Calculated properties

At the DFT (r2SCAN) level, Li3SbO4 (P2/c) shows a cell volume per atom of 9.4 Å³ per atom. In experiments on it, the volume is 9.49 Å³/atom (293 K, diffraction). At the DFT (r2SCAN) level, PbGe12Si11O48 (C2) shows a cell volume per atom of 13.3 Å³ per atom. According to DFT (r2SCAN), v_Sc^{0} in Sc3NiPd2 (P4/mmm) (Sc-rich conditions) has a defect formation enthalpy ΔHf of 2.21 eV. According to DFT (r2SCAN), the (110) facet of Na3AlO2(O2) (Imma) has a surface energy per unit area of 0.41 J m⁻². According to r2SCAN+rVV10, AcB3O6 (R-3c) has a ΔHf of -2.95 eV per atom. At the DFT (r2SCAN) level, Nb2VSe4 (P2_1/m) shows a B0 of 66 GPa. According to DFT (r2SCAN), Ba3PbSn4O12 (P4mm) has a mass per unit volume of 7.62 g cm⁻³, a decomposition energy (negative if stable) of 22 meV atom⁻¹ and a cohesion energy of 5.04 eV per atom. According to r2SCAN+rVV10, Li3Mg3SbAs2 (Imm2) has a shear modulus of elasticity of 36 GPa and a modulus of elasticity in tension of 86 GPa. According to r2SCAN+U, NiHf(BO3)2 (R-3) has a shear modulus of elasticity of 88 GPa and a modulus of elasticity in tension of 225 GPa. At the r2SCAN+U ΔSCF, scaled to measurement level, LiBaMgGaSiN4 (P4_2) shows an estimated lowest 4f→5d absorption energy of Ce³⁺ of 2.35 eV. At the DFT (r2SCAN) level, In3TaS4 (I-43m) shows a ΔHf of -0.67 eV per atom. According to DFT (r2SCAN), Ru2NbSn (I4/mmm) has a cell volume per atom of 16.0 Å³ per atom. According to DFT (r2SCAN), a LiFe2Ir4Ga(110) slab (I4_1/amd) has a surface energy per unit area of 2.36 J m⁻². According to r2SCAN+U, K2LiMgMnO4 (Fddd) has a largest local moment of 3.23 μ_B, a Js of 0.00 T and a min(E_non-FM) − EFM of -6 meV per magnetic atom. According to DFT (r2SCAN), the (10-10) surface of Zr2Fe2GeSi (P-6) has a surface energy per unit area of 2.18 J m⁻². At the DFT (r2SCAN) level, a W4Te11SeO48(001) slab (P-1) (remark: may be polar) shows a surface energy per unit area of 1.30 J m⁻².